Task: estimate the DFT (r2SCAN) result for Ba2SrO3 (P-3m1).
Answer: average phonon frequency of the Ba atoms 98 cm-1, average phonon frequency of the Sr atoms 129 cm-1 and average phonon frequency of the O atoms 248 cm-1

Task: estimate the r2SCAN+rVV10 result for tin diselenide (Fd-3m).
Answer: average phonon frequency of the Sn atoms 130 cm-1 and average phonon frequency of the Se atoms 141 cm-1

Task: estimate the DFT (r2SCAN) result for CaNiSi2 (Cmcm).
Answer: average phonon frequency of the Ca atoms 197 cm-1, average phonon frequency of the Ni atoms 193 cm-1 and average phonon frequency of the Si atoms 273 cm-1

Q: What does r2SCAN+rVV10 give for AgSO4·H2O (P-1)?
A: The average phonon frequency of the Ag atoms is 133 cm-1, the average phonon frequency of the H atoms is 1677 cm-1, the average phonon frequency of the S atoms is 649 cm-1 and the average phonon frequency of the O atoms is 484 cm-1.

Q: What does DFT (r2SCAN) give for ScCoGe (Pnma)?
A: The arithmetic mean of the phonon frequencies is 198 cm-1, the TD derived from the average phonon frequency is 380 K, the width of the largest phonon bandgap is 0 cm-1, the zero-point vibrational energy (ZPVE) is 36.8 meV atom⁻¹ and the specific heat at constant volume at 298 K is 0.391 kJ/(kg K).

Task: estimate the DFT (r2SCAN) result for BaGa(BO3)F2 (P63/m).
Answer: average phonon frequency of the Ba atoms 94 cm-1, average phonon frequency of the Ga atoms 252 cm-1, average phonon frequency of the B atoms 910 cm-1, average phonon frequency of the O atoms 526 cm-1 and average phonon frequency of the F atoms 259 cm-1

Q: What does DFT (r2SCAN) give for K2PdO2 (Immm)?
A: The average phonon frequency of the K atoms is 144 cm-1, the average phonon frequency of the Pd atoms is 190 cm-1 and the average phonon frequency of the O atoms is 369 cm-1.

Task: estimate the DFT (r2SCAN) result for α-SnF2 (C2/c).
Answer: average phonon frequency of the Sn atoms 119 cm-1 and average phonon frequency of the F atoms 223 cm-1

Task: estimate the DFT (r2SCAN) result for BaZn2P2 (I4/mmm).
Answer: average phonon frequency of the Ba atoms 70 cm-1, average phonon frequency of the Zn atoms 133 cm-1 and average phonon frequency of the P atoms 241 cm-1

Q: What does r2SCAN+U give for Ruddlesden–Popper potassium tetrafluoronickelate(II)?
A: The average phonon frequency of the K atoms is 135 cm-1, the average phonon frequency of the Ni atoms is 243 cm-1 and the average phonon frequency of the F atoms is 254 cm-1.

Q: What does r2SCAN+rVV10 give for rhenium tribromide (R-3m)?
A: The average phonon frequency of the Re atoms is 176 cm-1 and the average phonon frequency of the Br atoms is 135 cm-1.

Experimentally, GeSb2Te4 (trigonal layered septuple-layer structure with Ge/Sb site disorder, R-3m) has a Debye temperature of 164 K (single crystal, calorimetric, low-temperature heat capacity fit).
Task: estimate the r2SCAN+rVV10 result for GeSb2Te4 (R3m).
Answer: arithmetic mean of the phonon frequencies 93 cm-1, TD derived from the average phonon frequency 179 K, width of the largest phonon bandgap 0 cm-1, zero-point vibrational energy (ZPVE) 17.3 meV atom⁻¹ and specific heat at constant volume at 298 K 0.207 kJ/(kg K)

Task: estimate the DFT (r2SCAN) result for SrGe2B2O8 (Pnma).
Answer: average phonon frequency of the Sr atoms 132 cm-1, average phonon frequency of the Ge atoms 312 cm-1, average phonon frequency of the B atoms 814 cm-1 and average phonon frequency of the O atoms 525 cm-1

Task: estimate the r2SCAN+rVV10 result for CsCuNpS3 (Cmcm).
Answer: average phonon frequency of the Cs atoms 63 cm-1, average phonon frequency of the Cu atoms 129 cm-1, average phonon frequency of the Np atoms 107 cm-1 and average phonon frequency of the S atoms 236 cm-1

Q: What does DFT (r2SCAN) give for LiErSe2 (R-3m)?
A: The average phonon frequency of the Li atoms is 183 cm-1, the average phonon frequency of the Er atoms is 102 cm-1 and the average phonon frequency of the Se atoms is 138 cm-1.

Task: estimate the r2SCAN+rVV10 result for cesium guanidinate (Pnma).
Answer: average phonon frequency of the Cs atoms 65 cm-1, average phonon frequency of the C atoms 952 cm-1, average phonon frequency of the N atoms 574 cm-1 and average phonon frequency of the H atoms 1720 cm-1

Q: What does r2SCAN+rVV10 give for CdPtCl6 (P-31c)?
A: The average phonon frequency of the Cd atoms is 102 cm-1, the average phonon frequency of the Pt atoms is 153 cm-1 and the average phonon frequency of the Cl atoms is 204 cm-1.

Task: estimate the DFT (r2SCAN) result for Cd4OF6 (P42/nmc).
Answer: average phonon frequency of the Cd atoms 133 cm-1, average phonon frequency of the O atoms 425 cm-1 and average phonon frequency of the F atoms 260 cm-1

Q: What does DFT (r2SCAN) give for Na5UO6 (C2/m)?
A: The average phonon frequency of the Na atoms is 201 cm-1, the average phonon frequency of the U atoms is 164 cm-1 and the average phonon frequency of the O atoms is 346 cm-1.

Q: What does DFT (r2SCAN) give for Mg14CdZnO16 (Pmmm)?
A: The average phonon frequency of the Mg atoms is 335 cm-1, the average phonon frequency of the Cd atoms is 174 cm-1, the average phonon frequency of the Zn atoms is 192 cm-1 and the average phonon frequency of the O atoms is 431 cm-1.

Task: estimate the r2SCAN+U result for CsVF4 (P2/c).
Answer: average phonon frequency of the Cs atoms 64 cm-1, average phonon frequency of the V atoms 322 cm-1 and average phonon frequency of the F atoms 278 cm-1

Task: estimate the DFT (r2SCAN) result for Sr2Zn2O2SeS (P3m1).
Answer: average phonon frequency of the Sr atoms 134 cm-1, average phonon frequency of the Zn atoms 153 cm-1, average phonon frequency of the O atoms 390 cm-1, average phonon frequency of the Se atoms 143 cm-1 and average phonon frequency of the S atoms 220 cm-1

Task: estimate the r2SCAN+rVV10 result for Sb2S3 (P-1).
Answer: average phonon frequency of the Sb atoms 117 cm-1 and average phonon frequency of the S atoms 220 cm-1

Q: What does DFT (r2SCAN) give for PtGaO4 (I41md)?
A: The arithmetic mean of the phonon frequencies is 405 cm-1, the TD derived from the average phonon frequency is 777 K, the width of the largest phonon bandgap is 112 cm-1, the zero-point vibrational energy (ZPVE) is 75.4 meV atom⁻¹ and the specific heat at constant volume at 298 K is 0.327 kJ/(kg K).

Task: estimate the r2SCAN+U result for hexagonal Cs2NaFeF6 (R-3m).
Answer: average phonon frequency of the Cs atoms 67 cm-1, average phonon frequency of the Na atoms 209 cm-1, average phonon frequency of the Fe atoms 279 cm-1 and average phonon frequency of the F atoms 252 cm-1

Task: estimate the r2SCAN+U result for Ga4Cr2O9 (P-3c1).
Answer: average phonon frequency of the Ga atoms 235 cm-1, average phonon frequency of the Cr atoms 328 cm-1 and average phonon frequency of the O atoms 490 cm-1

Task: estimate the DFT (r2SCAN) result for CuScZrSe4 (Imma).
Answer: average phonon frequency of the Cu atoms 121 cm-1, average phonon frequency of the Sc atoms 200 cm-1, average phonon frequency of the Zr atoms 143 cm-1 and average phonon frequency of the Se atoms 148 cm-1

Q: What does DFT (r2SCAN) give for YP3O9 (Cc)?
A: The average phonon frequency of the Y atoms is 188 cm-1, the average phonon frequency of the P atoms is 647 cm-1 and the average phonon frequency of the O atoms is 520 cm-1.

Q: What does DFT (r2SCAN) give for MoFeSi (F-43m)?
A: The average phonon frequency of the Mo atoms is 216 cm-1, the average phonon frequency of the Fe atoms is 287 cm-1 and the average phonon frequency of the Si atoms is 337 cm-1.

Q: What does DFT (r2SCAN) give for Cu2SiTe2Se (Cmc21)?
A: The average phonon frequency of the Cu atoms is 125 cm-1, the average phonon frequency of the Si atoms is 303 cm-1, the average phonon frequency of the Te atoms is 119 cm-1 and the average phonon frequency of the Se atoms is 147 cm-1.

Task: estimate the DFT (r2SCAN) result for SnSiF6 (C2/c).
Answer: average phonon frequency of the Sn atoms 96 cm-1, average phonon frequency of the Si atoms 552 cm-1 and average phonon frequency of the F atoms 340 cm-1

Q: What does r2SCAN+U give for V2WO6 (P42/mnm)?
A: The average phonon frequency of the V atoms is 287 cm-1, the average phonon frequency of the W atoms is 171 cm-1 and the average phonon frequency of the O atoms is 447 cm-1.